DFT results

## Mn2Mg5Ga (space group Pbam)
PET-OMat-S (machine-learned potential) results
lowest q = 0 optical phonon frequency ν_opt (minus sign if imaginary): 46.10 cm^-1

## rhombohedral Lu6MoO12, -1% uniaxial strain along [0001]
r2SCAN meta-GGA results
lattice constant a: 9.640 Å
unit cell dimension c: 9.045 Å
calculated density: 9.155 g/cm3
⟨dNN⟩: 2.068 Å
shortest bond length from Mo to its first coordination sphere: 1.933 Å
distance from molybdenum to the furthest atom in its first coordination sphere: 1.933 Å
expt.: unstrained Lu6MoO12 (R-3): a = 9.594, c = 9.127 Å (powder X-ray diffraction)

## TiMoCo6 (space group P-6m2), at 4 GPa
r2SCAN meta-GGA results
volume change: -1.455 %

## HfZr2Ru4Ge4 (space group Immm)
DFT (PBEsol) results
remark: without LO-TO splitting
highest optical phonon frequency at Γ: 308 cm^-1

## BaSrCl4 (space group P4/mmm)
HSE06 hybrid DFT results
computed band gap Eg: 6.45 eV

## AgCu (space group P4/mmm)
v2-sregTM results
R at 589 nm: 77.61 %
refractive index n (λ = 589 nm): 0.746
extinction coefficient k at 589 nm: 3.207
refractive index n (λ = 193 nm): 1.078
extinction coefficient k at 193 nm: 1.323

## PbSrNBr (space group R3m)
HSE06 hybrid DFT results
computed band gap Eg: 2.37 eV

## C38H40Cl6N6O2S2 (space group P-1), at 2 GPa
DD-r2SCANH results
computed minimum vertical band gap: 1.113 eV

## BaTiO3 (space group Amm2), +1.5% shear strain between [010] and [100]
DD-RSH-CAM results
computed minimum vertical band gap: 5.527 eV
expt.: unstrained BaTiO3 (tetragonal, P4mm): smallest direct gap 3.05 eV (single crystal, 298 K, from k^2 extrapolation, optical absorption edge)

## CsAuSe2 (space group P4/mbm), at 1 GPa
HSE06 hybrid DFT results
volume change: -4.794 %

## Rb2CaF2I2 (space group I4/mmm)
DD-r2SCANH results
computed band gap Eg: 6.71 eV

## Ca3Mg6BiSb2As3 (space group P31m)
HSE06 hybrid DFT results
remark: doubtful
CBM effective mass: 0.33 m_0

## Nb3Cu (space group P4/nmm)
PET-OMat-S (machine-learned potential) results
remark: without LO-TO splitting
highest optical phonon frequency at Γ: 225 cm^-1

## TaNb2MoS8 (space group Pmm2)
r2SCAN+D3(BJ) results
distance from sulfur to the furthest atom in its first coordination sphere: 2.477 Å

## Zr2FeAl3 (space group P63/mmc)
LDA+SOC results
remark: not the ground state
density of states within about 0.4 eV of the Fermi energy: 0.979 states/eV per atom

## AgZnBi (space group C2/m), +2.4% biaxial strain in the (010) plane
DFT (PBEsol) results
density of states within about 0.2 eV of the Fermi energy: 0.226 states/eV per atom
strain energy per atom: 6.203 meV atom⁻¹
⟨σ∥⟩ (tension positive): 1.841 GPa

## Na4GaCl5 (space group C2/m), +2% biaxial strain in the (001) plane
r2SCAN meta-GGA results
CBM effective mass: 1.52 m_0

## In4TeSe2S (space group P3m1)
SevenNet-l3i5+D3(BJ) (machine-learned potential) results
remark: without LO-TO splitting
highest optical phonon frequency at Γ: 244 cm^-1

## FeGa2S4 (space group P-3m1), no spin
rev-vdW-DF2 results
lattice constant a: 3.574 Å
unit cell dimension c: 11.84 Å
calculated density: 4.102 g/cm3
⟨dNN⟩: 2.280 Å
expt.: FeGa2S4 (P-3m1): a = 3.654, c = 12.056 Å (diffraction)

## HfPtNi4 (space group F-43m)
MS1 results
remark: doubtful: it includes the strain energy of another functional's geometry
E_form: -0.53 eV per atom

## LaAgPb2Al (space group I-4m2), on the lattice of LaAgGa2Al
HSE06 hybrid DFT results
computed band gap Eg: 0.00 eV

## In4Sb3PS4 (space group Cm)
DFT (PBEsol) results
V/N: 25.1 A^3/atom

## FeCoAs (space group P-62m)
DFT (PBEsol) results
E_form: -0.21 eV per atom

## Nb5Ru (space group Cmmm), +4.5% shear strain between [001] and [100]
r2SCAN meta-GGA results
computed band gap Eg: 0.00 eV

## In3SiSn4 (space group Cmmm)
r2SCAN meta-GGA results
remark: doubtful: the k-mesh, or the interpolation on it, may be too coarse
density of states within about 0.2 eV of the Fermi energy: 0.419 states/eV per atom

## Mn4Co2SnSi (space group P-4m2)
r2SCAN meta-GGA results
remark: doubtful: it includes the strain energy of another functional's geometry
E_form: 0.05 eV per atom

## Y2Pd6In (space group P-3m1)
r2SCAN meta-GGA results
lowest q = 0 optical phonon frequency ν_opt (minus sign if imaginary): 73.14 cm^-1

## face-centered cubic Ir, +1.5% shear strain between [110] and [001]
r2SCAN-L results
density of states within about 0.2 eV of the Fermi energy: 0.985 states/eV per atom
average vF: 7.423 10⁵ m/s
strain energy per atom: 2.562 meV atom⁻¹
stress in shear: 3.775 GPa

## BaZnSi (space group P6_3/mmc), +2.4% biaxial strain in the (10-10) plane, other dimensions held
AM05 results
density of states within about 0.2 eV of the Fermi energy: 0.304 states/eV per atom

## CuSiO3 (space group Pmma), -2.4% biaxial strain in the (001) plane
HSE06+D3(BJ) results
remark: not the ground state
magnetic moment per atom: 0.20 μB per atom

## TiNi5 (space group Cmmm)
PET-OMat-S (machine-learned potential) results
lowest q = 0 optical phonon frequency ν_opt (minus sign if imaginary): 173.0 cm^-1

## Ir7Sn (space group Fm-3m)
WC results
density of states within about 0.2 eV of the Fermi energy: 0.818 states/eV per atom